First-principles data

We ran DFT (PBE) on purple plague (AuAl2) and found that its density of states N(E) averaged over approximately EF ± 0.2 eV is 0.306 states/eV per atom, its average Fermi velocity is 11.07 10⁵ m/s, its G_VRH is 38.17 GPa, its Young's modulus E in the Hill approximation is 101.8 GPa, its C11 is 138.1 GPa and its C12 is 83.22 GPa.
When Ge1 O4 Si1 in #5 ((001)-plane biaxial strain: -0.8%) is calculated with DFT (LDA) (remark: doubtful), the hole effective mass (harmonic mean over directions) is 3.617 mₑ.
We ran r2SCAN+D3(BJ) on 1T-IrTe2 and found that its unit cell dimension a is 3.938 Å, its lattice parameter c is 5.409 Å, its mass per unit volume is 10.23 g/cc, its average nearest-neighbor distance is 2.654 Å, its shortest bond length from Te to its first coordination sphere is 2.654 Å and its longest Te–X distance (X = first-shell neighbor) is 2.654 Å. When it is measured, a = 3.93 Å (CdI2 type) and the density is 10.3 g/cm³ (X-ray density).
We ran DFT (r2SCAN) on Hf1 O6 Sn1 Sr2 in #87 (uniaxial [110] strain of -3%) (remark: doubtful) and found that its hole effective mass (harmonic mean over directions) is 1.813 mₑ.
We ran DFT (PBEsol) on Co1 Fe1 in #123 and found that its density of states N(E) averaged over approximately EF ± 0.2 eV is 1.115 states/eV per atom, its spin polarisation of the electronic states near the Fermi level is -42.01 % and its maximum local spin moment is 2.312 μ_B. Experimentally, Co1 Fe1 (Pm-3m) has an ordered moment of 2.9 μB (for Fe).
When Al2 Cd1 Ga2 Mg1 O8 in #44 (uniaxial [100] strain of -2%) is calculated with HSE06@PBE, the calculated band-gap energy is 4.45 eV.
When Al2 Sn1 Zr1 in #25 (uniaxial [100] strain of +2%) is calculated with WC, the density of states N(E) averaged over approximately EF ± 0.2 eV is 0.437 states/eV per atom.
When epsilon-Ti2N in P42/mnm is calculated with DFT (PBEsol), the ΔHf is -1.63 eV atom⁻¹. As measured, Ti2N (P42/mnm) has a formation enthalpy of -397.4 kJ/mol (handbook value quoted as experimental).